CaAuCd3 in I4mm; hybrid DFT (HSE06); density of states within about 0.2 eV of the Fermi energy: 0.441 states/eV per atom
CrCu2ZnN in No. 123, -3% biaxial strain parallel to (001); DFT (r2SCAN) (remark: doubtful); atomic volume: 11.5 Å^3/atom
MoCrSb4 in No. 8, -1.2% biaxial strain parallel to (001); DFT (r2SCAN); density of states within about 0.4 eV of the Fermi energy: 0.386 states/eV per atom; highest spin moment of any atom: 3.016 μ_B; energy relative to the unstrained structure: 3.328 meV/atom; average in-plane stress (tensile positive): -2.104 GPa
ZrNbGa4 in P6/mmm; DFT (PBEsol); atomic volume: 16.4 Å^3/atom
Pt2AgAuGa4 in No. 6, +2% biaxial strain parallel to (010); optB88-vdW; density of states within about 0.2 eV of the Fermi energy: 0.250 states/eV per atom
wurtzite-derived Mg2SbN3; DFT (PBEsol); atomic volume: 13.6 Å^3/atom
Ni3Au2Ga2 in No. 12, at the lattice parameters of Pd3Au2Ga2; hybrid DFT (HSE06); theoretical VBM–CBM gap: 0.00 eV
Co3Ag4Cu in No. 10, +0.5% biaxial strain parallel to (001); DFT (PBEsol); d_max from Co to its first coordination shell: 2.820 Å; out-of-plane strain normal to (001): -0.396 %
Ag2CdSnSe4 in No. 39; DFT-LDA (remark: doubtful: it includes the strain energy of another functional's geometry); total energy with respect to the I-42m-ordered phase: 60.37 meV/atom
Gd2Fe2O3Se2 in No. 139; MACE-MPA-0 (machine-learned potential); isotropic shear modulus μ (Hill approximation): 36.77 GPa; Young's modulus (Voigt–Reuss–Hill average): 96.20 GPa; elastic stiffness coefficient c11: 184.2 GPa; elastic stiffness coefficient c12: 69.30 GPa; elastic stiffness coefficient c13: 50.39 GPa; elastic stiffness coefficient c33: 93.64 GPa
VSi2 in No. 225; r2SCAN+SOC; net spin moment: 0.75 μB per atom
Ge4SSeTe2 in No. 115; DFT (PBEsol); ρ: 5.533 g/cm3; nearest-neighbor distance averaged over all atoms: 2.638 Å; unit-cell parameter a: 5.028 Å; length of lattice vector c: 7.796 Å; average Ge-site bond length (4 nearest neighbors): 2.740 Å
ScBiTe in No. 129; HISS (remark: without LO-TO splitting); highest-frequency Γ mode without LO–TO splitting: 206 cm⁻¹
YAlC in No. 63; r2SCAN+SOC; density of states within about 0.2 eV of the Fermi energy: 0.125 states/eV per atom
Sc3GeN in No. 221, at a pressure of 12 GPa; DFT (r2SCAN); unit-cell parameter a: 4.229 Å; ρ: 4.864 g/cm3; nearest-neighbor distance averaged over all atoms: 2.290 Å; min. Sc–1NN distance: 2.114 Å; d_max from Sc to its first coordination shell: 2.114 Å; relative change in volume ΔV/V0: -7.965 %
ZnO in No. 221; DFT (r2SCAN); density of states within about 0.2 eV of the Fermi energy: 0.061 states/eV per atom
Ti2VNi3 in No. 166; PET-MAD-S 1.6 (machine-learned potential); atomic volume: 12.8 Å^3/atom
LiSc2BiO6 in No. 146, -2.25% biaxial strain parallel to (0001); DFT (r2SCAN); theoretical VBM–CBM gap: 2.82 eV
Ag8Cu in No. 12, +1.5% biaxial strain parallel to (100); DFT (PBEsol); atomic volume: 16.3 Å^3/atom
In2AlN2As in P3m1; DFT (PBEsol); density of states within about 0.4 eV of the Fermi energy: 0.272 states/eV per atom
rutile NiO2; rVV10; heat of formation: -0.79 eV/atom
Sc2Au2Cd3 in No. 12; DFT (r2SCAN); heat of formation: -0.51 eV/atom
TiMoZrS3Se3 in R3; r2SCAN+D3(BJ); atomic volume: 21.4 Å^3/atom
Zn2Fe3Ge in R-3m, spins parallel; DFT (r2SCAN); density of states within about 0.2 eV of the Fermi energy: 0.745 states/eV per atom; spin polarization near the Fermi level: -44.29 %; highest spin moment of any atom: 2.430 μ_B
Sr2Ca2As2Se in No. 139, at a pressure of 1 GPa; hybrid DFT (HSE06); unit-cell parameter a: 5.200 Å; length of lattice vector c: 16.26 Å; ρ: 3.658 g/cm3; nearest-neighbor distance averaged over all atoms: 2.845 Å; average As-site bond length (9 nearest neighbors): 3.503 Å
Sr2LiAgP2 in No. 25; DFT (r2SCAN); heat of formation: -0.96 eV/atom
Ir8Te5S7 in P1; PBE0-1/3; theoretical smallest valence-to-conduction band gap at the same k-point: 1.697 eV; median photon energy of the optical transitions: 4.609 eV
La6UO12 in No. 148; DFT (r2SCAN); atomic volume: 16.7 Å^3/atom; vs experimental value: volume = 16.62 Å³/atom (diffraction)
Lu4Pd5In in No. 123, at the lattice parameters of Sc4Pd5In; r2SCAN+SOC; density of states within about 0.2 eV of the Fermi energy: 0.514 states/eV per atom
BaPd2S4 in No. 11, (001) biaxial strain, ε∥ = +1.6%, ε⊥ = 0; PBE0-1/3; theoretical VBM–CBM gap: 3.09 eV
orthorhombic SnSe in No. 62, shear strain of +3.6% between the [100] and [010] directions; DFT-LDA; theoretical smallest valence-to-conduction band gap at the same k-point: 0.849 eV; vs experimental value: unstrained SnSe (orthorhombic layered Pmcn, Pnma): smallest direct gap = 1.05 eV (300 K, polarised white-light reflection/transmission)
Ta5CN4 in No. 166, at a pressure of 6 GPa; DFT (r2SCAN); unit-cell parameter a: 3.110 Å; length of lattice vector c: 37.89 Å; ρ: 15.27 g/cm3; nearest-neighbor distance averaged over all atoms: 2.176 Å; min. Ta–1NN distance: 2.155 Å; d_max from Ta to its first coordination shell: 2.265 Å